Computed values

Compound & Symmetry & Case & Method & Bulk modulus [GPa] & lab value \\
\hline
rock-salt CaSe & Fm-3m & +1.5% uniaxial strain along [001] & PBEsol & 50 & unstrained CaSe (Fm-3m): bulk modulus 51 GPa \\
Hf2VCN2 & P3m1 & - & PBEsol & 269 & - \\
rock-salt AgCl & Fm-3m, #225 & relaxed from the rocksalt structure & PBEsol & 57 & bulk modulus 43.4 GPa (295 K, derived from single-crystal elastic constants) \\
WV2 & Fd-3m, #227 & - & r2SCAN & 248 & - \\
ordered Ta0.75Nb0.25C & Cmmm, #65 & - & r2SCAN & 330 & - \\
rock-salt RbCl & Fm-3m & - & PBEsol & 17 & bulk modulus 15.6 GPa (ultrasonic) \\
InBPSb & P3m1, #156 & - & PBEsol & 77 & - \\
Na2LiCo3O6 & C2/m, #12 & - & PBEsol & 154 & - \\
ZrWN & P3m1, #156 & - & PBEsol & 247 & - \\
TlCl & Fm-3m, #225 & using the CsCl cell parameters & r2SCAN & 4 & unstrained TlCl (cubic, Pm-3m): bulk modulus 23.6 GPa (single crystal, 293 K, from single-crystal elastic constants) \\
MgGeN2 & R3m, #160 & (0001)-plane biaxial strain: +1.5% & PBEsol & 125 & - \\
wurtzite BeO & - & - & PBEsol & 220 & bulk modulus 220.1 GPa (wurtzite) \\
2H-AlN & - & under 20 GPa pressure & PBEsol & 276 & AlN (wurtzite, P63mc) at ambient pressure: bulk modulus 211 GPa \\
wurtzite GaN & P63mc & -1.5% biaxial strain in the (0001) plane & PBEsol & 209 & unstrained GaN (wurtzite, P63mc): bulk modulus 210 GPa (Brillouin scattering) \\
BeZnS2 & R3m, #160 & - & PET-OMAD-S (machine-learned potential) & 84 & - \\
YRu2Si2 & I4/mmm, #139 & - & PBEsol & 164 & - \\
cubic BAs & F-43m, #216 & (001)-plane biaxial strain: +2.25% & PBEsol & 122 & unstrained BAs (zinc blende, F-43m): bulk modulus 148 GPa \\
ordered Rb0.25Na0.75Br & Pm-3m, #221 & - & PET-OMAD-S (machine-learned potential) & 19 & - \\
Heusler HfPd2Al & Fm-3m, #225 & - & PBEsol & 174 & - \\
Ti2NbRu3 & P4/mmm & - & PBEsol & 242 & - \\
hcp Tl & - & under 1 GPa pressure & PBEsol & 42 & Tl (P63/mmc) at ambient pressure: bulk modulus 35.9 GPa (298 K, isothermal) \\
dolomite-type MgCdC2O6 & - & - & PET-OMAD-S (machine-learned potential) & 106 & - \\
Pd2In3 & P-3m1, #164 & - & PET-OMAD-S (machine-learned potential) & 101 & - \\
ScPd2Ga & Fm-3m, #225 & - & PBEsol & 146 & - \\
ZrHfC & R3m, #160 & - & PBEsol & 137 & - \\
ordered Ti0.5Hf0.5C & P4/mmm, #123 & - & PBEsol & 255 & - \\
RuCoNiAl3 & P4mm, #99 & - & SevenNet-0 (machine-learned potential) & 202 & - \\
BaB6 & Pm-3m, #221 & - & PBE & 145 & - \\
In2PAs & I-42d & - & PBEsol & 61 & - \\
ordered MoGe0.5Si0.5 & Fm-3m, #225 & - & PBEsol & 217 & - \\
zircon-type YAsO4 & I41/amd & - & PBEsol & 135 & bulk modulus 142 GPa (zircon, powder, 300 K, high-pressure XRD) \\
BN & F-43m, #216 & (001)-plane biaxial strain: +1% & PBEsol & 365 & unstrained BN (zinc blende, F-43m): bulk modulus 400 GPa (300 K) \\